## RbTlS (P3m1)
r²SCAN results
remark: without LO-TO splitting
highest optical phonon frequency at Γ: 210 1/cm

## lithium azide (LiN3)
HSE results
remark: without LO-TO splitting
highest optical phonon frequency at Γ: 2253 1/cm
experiment: highest zone-centre phonon 2092 cm⁻¹ (infrared-active asymmetric azide stretch)

## PtHf2N2I4 (C2/m, #12)
r2SCAN+D4 results
remark: without LO-TO splitting
highest optical phonon frequency at Γ: 658 1/cm

## cubic KBH4 (F-43m, #216)
r²SCAN results
remark: without LO-TO splitting
highest optical phonon frequency at Γ: 2385 1/cm
experiment: KBH4 (Fm-3m): highest zone-centre phonon 2312 cm⁻¹ (powder, 295 K, Raman)

## ZnMoO4 (Fd-3m, #227)
r²SCAN results
remark: without LO-TO splitting
highest optical phonon frequency at Γ: 984 1/cm
experiment: ZnMoO4 (P2/c): highest zone-centre phonon 878 cm⁻¹ (powder, FT-Raman)

## AgNbO3 (R3c, #161)
r²SCAN results
remark: without LO-TO splitting
highest optical phonon frequency at Γ: 890 1/cm

## wolframite-type MgMoO4 (P2/c, #13)
HSE results
remark: without LO-TO splitting
highest optical phonon frequency at Γ: 933 1/cm

## antiperovskite Ca3BiN
r²SCAN results
remark: without LO-TO splitting
highest optical phonon frequency at Γ: 306 1/cm